compound; space group; theory; bulk modulus B [GPa]; experimental value
Ti8CN7; Fm-3m, No. 225; PBEsol; 298; -
W7Mo24Zn; Fm-3m; r²SCAN; 276; -
vanadium molybdenum boride V3Mo2B6; Cmmm, No. 65; r²SCAN; 305; -
hafnium titanium nitride Hf2TiN; R-3m, No. 166; r²SCAN; 150; -
Ba4In2Te2Se5; P4/mbm, No. 127; r²SCAN; 31; -
LiHfON; P4/mmm; r2SCAN+rVV10; 223; -
vanadium molybdenum carbide V2Mo2C3; C2/m, No. 12; PBEsol; 262; -
Hf2CoCuSn2; I-42d; r²SCAN; 132; -
ZrCuGa2; P4/mmm; r²SCAN; 122; -
Ti5SiSb2; I4/mcm, No. 140; r2SCAN+rVV10; 135; -
CaFe2O4; Pnma; r²SCAN; 178; bulk modulus 159 GPa (single crystal, single-crystal X-ray diffraction under pressure)
Sr4V4O11; C2; r²SCAN; 103; -